Calculated properties

compound, space group, case, theory, remark, result, measured
Mg₃Y₄Sn, "R-3m, rhombohedral", -, PET-OMAD-S (machine-learned potential), -, B0 46 GPa, -
Nb₃Mo₂Co, "Cmmm, orthorhombic", -, DFT-PBEsol, -, magnetic moment per atom 0.12 Bohr magnetons per atom, -
RhPdAs, P4/nmm, -, DFT-r2SCAN, -, V/N 15.5 Å3/atom, -
CrRh₂Se₄, "C2/m, monoclinic", magnetic ordering: 120° spiral, DFT (LDA), doubtful, relative energy (ferromagnetic start = 0) -48.47 meV per Cr atom, -
K₂AgRhCl₆, "Fm-3m, cubic", -, DFT-HSE06, -, calculated bandgap 2.35 eV, -
W2V2S5Te3, Pm, -, r2SCAN+D3(BJ), -, average DOS within approximately ±0.4 eV of the Fermi level 0.502 states/eV per atom, -
TiCu2, Cmcm, -, DFT-HSE06, doubtful, V/N 13.6 Å3/atom, -
Hf₃ScAs₂, "P-4m2, tetragonal", -, PET-OMat-S (machine-learned potential), -, B0 119 GPa, -
Cu₂Cr₃SbS₈, "R-3m, rhombohedral", -, DFT-r2SCAN, -, E_form -0.79 eV/atom, -
MgGaF₅, "P-1, triclinic", -, PET-MAD-S 1.6 (machine-learned potential), without LO-TO splitting, ω_max(Γ) 894 1/cm, -
Eu₂MgZnAl₆, "C222, orthorhombic", "+3% (100) biaxial strain, out-of-plane dimension fixed", DFT-HSE06, -, magnetic moment per atom 1.41 Bohr magnetons per atom, -
Sc₂MnIr₂NiAl₂, "P-4m2, tetragonal", -, DFT-r2SCAN, doubtful, lowest zone-center optical phonon frequency (negative if imaginary) 93.66 1/cm, -
high-temperature hexagonal BaAl₂O₄, -, under biaxial strain of -2.4% in the (0001) plane, DFT-r2SCAN, -, V/N 14.3 Å3/atom, unstrained BaAl2O4 (P6322): volume 14.88 Å³/atom (diffraction)
TiCo3, I4/mmm, -, CHGNet 0.3.0 (machine-learned potential), -, C44 58.81 GPa; Poisson's ratio from the Hill-averaged bulk and shear moduli 0.396, -
In3Ag2Co2Sb3, P3m1, -1.2% uniaxial strain along [1-100], HSEsol+SOC, -, V/N 20.3 Å3/atom, -
MgZn₃S₂Se₂, "Fmm2, orthorhombic", -, DFT-HSE06, -, theoretical density 4.137 g/cm³; ⟨dNN⟩ 2.402 Å; lattice constant a 7.934 Å; unit-cell parameter b 7.973 Å; unit-cell edge length c 11.23 Å; mean distance between the zinc site and the 4 closest atoms 2.415 Å, -
Hf₃ZrAs₄O₂, "Amm2, orthorhombic", -, DFT-HSE06, doubtful: it includes the strain energy of another functional's geometry, E_form -1.58 eV/atom, -
MnPd₂In, "Fm-3m, cubic", under biaxial strain of +1% in the (001) plane, SCAN+rVV10, -, average DOS within approximately ±0.2 eV of the Fermi level 0.407 states/eV per atom; average Fermi velocity 8.420 10⁵ m/s; spin polarisation of the electronic states near the Fermi level -17.29 %; max. atomic spin moment ms 4.152 Bohr magnetons, "unstrained MnPd2In (cubic, Fm-3m): ordered moment 4.3 μB (for Mn, 4.2 K)"
In₂Al₂BP₅, "Cm, monoclinic", under biaxial strain of +1.2% in the (010) plane, DFT-PBEsol, -, calculated bandgap 0.60 eV, -
Sb2Te3, R-3c, -, WC, doubtful: it includes the strain energy of another functional's geometry, E_form 0.02 eV/atom, "Sb2Te3 (R-3m): formation enthalpy -56.49 kJ/mol, or -0.1171 eV/atom (273 K, metal solution calorimetry)"
Be₂Cl₃I, "Cm, monoclinic", -, revM11, -, calculated minimum vertical band gap 10.63 eV, -
Ta₄Pt₃, "P6/mmm, hexagonal", -, HSEsol, -, calculated bandgap 0.00 eV, -
YScCO, "P6₃mc, hexagonal", lattice parameters set to YAlCO values, DFT-PBEsol, -, calculated bandgap 1.56 eV, -
HfRhPb, "Pnma, orthorhombic", -0.75% strain applied along the [100] axis, DFT-PBEsol, -, V/N 19.6 Å3/atom, -